Calculated properties

Ag2CuAl [Imm2] / DFT (r2SCAN) / atomic volume 15.1 Å³/atom
Zn₂SeCl₂ [P3̄m1] / HSE06+D3 / atomic volume 20.9 Å³/atom
Ti₄ZrN₄ [I4/m] / hybrid DFT (HSE06) / atomic volume 10.9 Å³/atom
2H-zinc monosulfide, +2% biaxial strain parallel to (101̄0) / vdW-DF-cx / atomic volume 20.4 Å³/atom [expt.: unstrained ZnS (P63mc): volume 19.81 Å³/atom (diffraction)]
Hf₂TaC₂ [R3̄m] / DFT-PBEsol / atomic volume 13.8 Å³/atom
BaMgBiF [P4/nmm], -1% biaxial strain parallel to (001) / DFT-PBEsol / atomic volume 25.9 Å³/atom
CrCu₃Te₃Se [R3m] / MACE-MPA-0 (machine-learned potential) / atomic volume 25.9 Å³/atom
LaCuAl₆ [P4/mmm] / LAK / atomic volume 19.5 Å³/atom
mercury selenogallate [P4̄2m] / mBEEF / atomic volume 26.5 Å³/atom
Sc₂Te [I4/mmm] / hybrid DFT (HSE06) / atomic volume 22.5 Å³/atom
LaCr₂Si₂C [P4/mmm] / SevenNet-0 (machine-learned potential) / atomic volume 14.7 Å³/atom
tetragonal hafnium(IV) oxide, +2% uniaxial deformation along [110] / DFT-PBEsol / atomic volume 11.1 Å³/atom [expt.: unstrained HfO2 (P21/c): volume 11.53 Å³/atom (diffraction)]
CV2 [P-3m1], -1.2% uniaxial strain along [11-20] / DFT (r2SCAN) / atomic volume 10.7 Å³/atom [expt.: unstrained CV2 (Pbcn): volume 10.99 Å³/atom (diffraction)]
MgZn₂F₆ [P3̄1m] / r2SCAN+D4 / atomic volume 11.0 Å³/atom
BaZnCdO₃ [Imm2] / WC / atomic volume 14.7 Å³/atom
cubic titanium(IV) carbide, +1% uniaxial deformation along [110] / TPSS / atomic volume 10.2 Å³/atom [expt.: unstrained TiC (Fm-3m): volume 10.13 Å³/atom (diffraction)]